Simulation summary

Within the study of a defect (r2SCAN+rVV10, against HSE06's band edges), a Na_i center in Sb16Se21S3 (space group P-1, triclinic) is found to have a defect formation energy at mid-gap under the most favorable growth conditions of 0.83 eV and a midgap interstitial formation energy E_form relative to the elemental phase of -1.36 eV.

Within r²SCAN, ZrIr7N16 (space group P1, triclinic) is found to have a B0 of 329 GPa.

Within r²SCAN, V6PdGa (space group Pm-3, cubic) is found to have a mean atomic volume of 13.8 A^3/atom.

AgBiW2O8 (space group C2/m) was studied in HSE06, where its computed band-gap energy equals 3.90 eV.

Within r²SCAN, LiAg4In3 (space group P-1, triclinic) is found to have a ρ of 8.57 g/cm³, an E_compound − E_competing phases of 22 meV/atom, a cohesive energy of 2.65 eV/atom and a N(EF) of 0.23 per eV per atom.

Within the study of a defect (r2SCAN, along one configuration coordinate), a N_O center in ferroelectric orthorhombic zirconium dioxide is found to have a total Huang-Rhys (HR) factor of the defect centre of 18.5 and a RT width of the acceptor PL band of 0.631 eV.

Ag2MgSiS4 (space group Pc, monoclinic) was studied in an optimally tuned hybrid (PBE-based), where its tuned short-range Fock exchange fraction α equals 32.3 % and its position variance ⟨r²⟩ − ⟨r⟩² of the tuning Wannier function equals 2.05 Å².

the Nb3Pd(112) surface (space group Cmmm, orthorhombic) was studied in r²SCAN, where its WF equals 4.47 eV.

Within r²SCAN, a neutral Ga vacancy in V4GaSnC2 (space group Pmmn) (Ga-rich) is found to have a ΔEf of 1.24 eV.

Within the study of a defect (r2SCAN, against HSE06's band edges), interstitial Te in dolomite-type SrSn(BO3)2 (space group R-3) is found to have a defect formation energy at mid-gap under the most favorable growth conditions of 5.98 eV and a midgap interstitial formation energy E_form relative to the elemental phase of 5.98 eV.

Within r²SCAN, the Pd6P(010) surface (space group P2_1/c, monoclinic) is found to have a WF of 4.91 eV.

In experiments on Ga2Sn2S5 (Pna21), the volume is 23.33 Å³/atom (diffraction). Ga2Sn2S5 (space group Pna2_1, orthorhombic) was studied in r²SCAN, where its mean atomic volume equals 24.2 A^3/atom.

Li4OBr2 (space group I4/mmm, tetragonal) was studied in r2SCAN+D4, where its magnetic moment equals 0.00 μ_B/atom.

Within r²SCAN, the NiCuZn2(103) surface (space group P4/mmm, tetragonal) (spin-restricted) (remark: perhaps lowered by a distortion) is found to have an E_surf of 1.45 J m-2.

Within the study of a defect (r2SCAN, against HSE06's band edges), a Li_i center in InAl2P3 (space group Cc, monoclinic) is found to have a defect formation energy at mid-gap under the most favorable growth conditions of 0.38 eV and a midgap interstitial formation energy E_form relative to the elemental phase of -0.60 eV.

Sc2GeTe4 (space group C2/m, monoclinic) was studied in r2SCANh, where its E_form equals -1.04 eV/atom.

Y2Zr3Ge4 (space group Pnma, orthorhombic) was studied in r²SCAN, where its largest atomic magnetic moment equals 0.34 μ_B, its volume magnetization μ0M equals 0.09 T, its Fermi-level spin polarization magnitude equals 10 % and its energetic preference for ferromagnetism over the lowest-lying alternative ordering equals 4 meV per magnetic atom.

La4Bi2O (space group I4/mmm, tetragonal) was studied in r²SCAN, where its B0 equals 62 GPa.

Within r²SCAN, Th(TeO3)2 (space group P21/c) is found to have an E_form of -2.13 eV/atom.

the cubic SrNbO3(211) surface was studied in r2SCAN+rVV10, where its WF equals 2.97 eV.

Within r²SCAN, Pd4Cu3Si (space group I4/mmm, tetragonal) is found to have an E_form of -0.33 eV/atom.

Gd2Re3Os (space group P6_3/mmc, hexagonal) was studied in r²SCAN, where its G-modulus equals 43 GPa and its Young's modulus of elasticity equals 122 GPa.

NaTa3O8 (space group P2_1/m, monoclinic) was studied in DD-r2SCANH with spin-orbit coupling, where its minimum direct energy gap less the fundamental gap with the dielectric-dependent hybrid DD-r²SCANH equals 0.03 eV.

Zr3Ir2Zn (space group Pmma, orthorhombic) was studied in r²SCAN, where its mean atomic volume equals 18.1 A^3/atom.